LiBr·H2O (space group Cmcm) by r²SCAN => theoretical band gap 5.13 eV
Mg₂PtO₄ (space group Imma, No. 74) by r²SCAN => theoretical band gap 1.54 eV
CrVO4-type InPO₄ by r²SCAN => theoretical band gap 3.31 eV; vs measured: band gap = 4.5 eV (orthorhombic)
Y₂NiIn (space group Amm2, No. 38) by r²SCAN => theoretical band gap 0.00 eV
NaAlGe₃O₈ (space group Cm, No. 8) by r²SCAN => theoretical band gap 3.82 eV
Ta2S (space group P4/nmm) by r²SCAN => theoretical band gap 0.00 eV
chalcopyrite InGaP₂ by HSE => theoretical band gap 2.04 eV; vs measured: InGaP2 (phase not stated): band gap = 1.8 eV
NaN₃ (space group R3̄m, No. 166) by r2SCAN+rVV10 => theoretical band gap 4.41 eV
AlVO₄ (space group C2/m, No. 12) by HSE => theoretical band gap 3.84 eV
K₂CaF₄ (space group Pbam, No. 55) by r2SCAN+rVV10 => theoretical band gap 6.99 eV
YBi₃(AsO₄)₄ (space group P4̄m2, No. 115) by r²SCAN => theoretical band gap 4.05 eV
CdGa2Se2S2 (space group C2) by HSE06+D3 => theoretical band gap 2.85 eV; vs measured: CdGa2Se2S2 (phase not stated): band gap = 2.67 eV (300 K, direct, absorption)
Mg₃ZnO₄ (space group Pm3̄m, No. 221) by an optimally tuned hybrid with spin-orbit coupling => theoretical band gap 5.70 eV
Mg4Rh3PtAl (space group I4mm) by r²SCAN => theoretical band gap 0.00 eV
RbIr₂B₂ (space group I4/mmm, No. 139) by r²SCAN => theoretical band gap 0.00 eV
Pr₂Ni₃As₂P₂ (space group P4̄m2, No. 115) by r²SCAN (remark: 4f levels left out) => theoretical band gap 0.00 eV
Zn₃ScAlO₆ (space group R3m, No. 160) by r2SCAN+rVV10 => theoretical band gap 2.57 eV
chalcopyrite LiGaSe₂ by HSE06+D3 => theoretical band gap 3.37 eV; vs measured: band gap = 3.4 eV (powder, optical band gap)
AcCuSe₂ (space group Cmc2₁, No. 36) by HSE => theoretical band gap 0.96 eV
Th₂TlC₂Te₂ (space group C2/m, No. 12) by r2SCAN+rVV10 => theoretical band gap 0.00 eV
PaCoSi₃ (space group I4mm, No. 107) by r²SCAN => theoretical band gap 0.00 eV
LaB₂N₃ (space group P6₃/mcm, No. 193) by r2SCAN+rVV10 => theoretical band gap 1.53 eV
Tl₃AlF₆ (space group C2/m, No. 12) by HSE => theoretical band gap 4.59 eV
La3Cu4Ge4 (space group Immm) by r²SCAN => theoretical band gap 0.00 eV